At the DFT (PBEsol) level, Hf₂NbSi₈Ti₅ (Pmm2) (biaxially strained by -1.2% in the (010) plane) shows a density of states within about 0.4 eV of the Fermi level of 0.586 states/eV per atom, an energy relative to the unstrained cell of 2.310 meV/atom and a mean in-plane stress, positive in tension of -1.828 GPa. At the DFT (PBEsol) level, Al₄CoCu (P4/mmm) shows a formation energy of -0.22 eV/atom. According to MACE-MPA-0 (machine-learned potential), La₂O₆SnTi (R3̄) has a lowest optical phonon at the zone centre (negative if imaginary) of -116.3 cm⁻¹. At the PET-OMat-S (machine-learned potential) level, BaCoOS (Cmcm) shows a volume of 20.2 Å³/atom. According to AM05, InLi₂O₄Rh (P3̄m1) has a formation energy of -1.33 eV/atom. At the DFT (PBE) level, cubic PbZrO3 (Pm-3m) shows a volume of 14.7 Å³/atom. When PbZrO3 (Pbam) is measured, the volume is 14.27 Å³/atom (100 K, diffraction). At the DFT (PBE) level, Ni3Os (I4/mmm) (on the lattice of Ni3Fe) shows a mean distance to the nearest neighbour of 2.503 Å and a mean distance from the Os site to its 12 nearest neighbours of 2.504 Å. According to PBE0@PBE, Al₂B₃GaN₆ (Cm) (+1.5% strain along the [010] axis, no transverse cell relaxation) has a computed band gap of 3.75 eV. At the DFT (PBE) level, C14 Fe₂Ti (+3.6% axial strain in the [0001] direction) (remark: doubtful) shows a mean transverse strain of -0.856 %. According to DFT (PBEsol), Ge₂N₂O (Cmc2₁) has a volume of 13.8 Å³/atom. When it is measured, the volume is 13.68 Å³/atom (diffraction). At the DFT (PBEsol) level, cubic double perovskite AgBr₆Cs₂In (remark: doubtful) shows a shear modulus (Hill average) of 7.08 GPa, a Young's modulus (Hill average) of 19.62 GPa, an elastic constant C11 of 34.55 GPa, an elastic constant C12 of 25.76 GPa, an elastic constant C44 of 9.74 GPa and a Poisson's ratio (Hill average) of 0.386. At the DFT (PBE) level, InBP2 (R3m) (+1.2% biaxial strain in the (0001) plane) shows a strain normal to the (0001) plane of -0.491 %. According to Tersoff (force field), ordered Si₀.₅Ge₀.₅ (P6̄m2) (biaxially strained by +1.6% in the (0001) plane) has an energy relative to the unstrained cell of 6.634 meV/atom and a mean in-plane stress, positive in tension of 3.047 GPa. According to DFT (PBEsol), Ta2CrSi6 (C222) has a lattice constant a of 4.618 Å, a lattice constant b of 8.166 Å, a lattice constant c of 6.458 Å, a density of 7.940 g/cm³ and a mean distance to the nearest neighbour of 2.501 Å. At the PET-OMat-S (machine-learned potential) level, Ba₂O₆RuTi (P4/mmm) (biaxially strained by -1% in the (001) plane) shows an energy relative to the unstrained cell of 2.508 meV/atom and a mean in-plane stress, positive in tension of -3.144 GPa. At the DFT (PBEsol) level, ReW₂ (Fmmm) (biaxially strained by +2% in the (001) plane) shows a lattice constant a of 3.189 Å, a lattice constant b of 4.528 Å, a lattice constant c of 13.04 Å, a density of 19.54 g/cm³, a mean distance to the nearest neighbour of 2.686 Å and a shortest distance from Re to its first shell of neighbours of 2.686 Å.